| Crystal | Symmetry | System | Method | Remark | Calculated energy gap [eV] | lab value |
|---|---|---|---|---|---|---|
| LiLuCl4 | I4_1/a | - | DD-r2SCANH | - | 7.55 | - |
| PtNi3S6 | R32 | - | PBEsol+DMFT | - | 0.00 | - |
| Sr3Ru2O7 | I4/mmm | +2% biaxial strain in the (110) plane | HISS | - | 0.00 | - |
| MgAl10O16 | R3m | +0.8% uniaxial strain along [1-100] | PBE0 | - | 7.31 | - |
| ordered GeS0.2Se0.6Te0.2 | R3m | at 4 GPa | GAM | doubtful: the gap is so narrow that the bands may be crossed or inverted | 0.10 | - |
| AlBiSe | Pnma | on the lattice of AlBiTe | GW (G₀W₀@HSE06) | - | 1.90 | - |
| C14H8CuP6O2 | P-1 | at 3 GPa | rev-vdW-DF2 | - | 0.00 | - |
| BaHfSn2O6 | P4mm | - | DFT-HSE06 | - | 3.86 | - |
| BaPd3O4 | Cmmm | - | DFT-PBEsol | - | 0.00 | - |
| O1-NiO2 | P-3m1 | -1.5% uniaxial strain along [0001] | HSE06+D3 | - | 2.61 | - |
| Ga4NP2Sb | P3m1 | - | mBEEF | - | 0.00 | - |
| C5H12O4 | I-4 | at 2 GPa | DSH | - | 9.39 | - |
| Zn2Sr | Fd-3m | - | DFT-PBEsol | - | 0.00 | - |
| ZrPt4S7Se3 | P3m1 | +1.6% biaxial strain in the (0001) plane | DFT (LDA) | doubtful: the gap is so narrow that the bands may be crossed or inverted | 0.04 | - |
| IrBiS | P2_13 | -2.4% uniaxial strain along [001] | DFT-HSE06 | - | 1.46 | - |
| ordered Cd0.75Mg0.25S0.5Te0.5 | Pmm2 | +1.6% biaxial strain in the (100) plane | DD-RSH-CAM | - | 1.79 | - |
| Co3AuSn6 | R-3m | - | vdW-DF-C09 | - | 0.00 | - |
| MgPt6Ga | P4/mmm | - | MN12-SX | - | 0.00 | - |
| Mn6Fe3Co2Ni | Cm | - | DFT-r2SCAN | - | 0.00 | - |
| InCuS2 | R-3m | - | DFT-HSE06 | - | 2.19 | InCuS2 (chalcopyrite, I-42d): band gap = 1.53 eV (single crystal, 300 K, spectroscopic ellipsometry) |
| CaZrN2 | R-3m | P2/m order with 50% unlike pairs | DD-r2SCANH | - | 1.51 | - |
| InGaAlN3 | P3m1 | - | PBE0 | - | 2.63 | - |
| Cu2NiSnO4 | P2/m | spins 90° spiral | HSEsol | doubtful: the k-points may have missed a band edge, or a crossing of bands | 1.96 | - |
| PbCd2ZnSe4 | Cm | +0.8% biaxial strain in the (010) plane | B3LYP | - | 1.24 | - |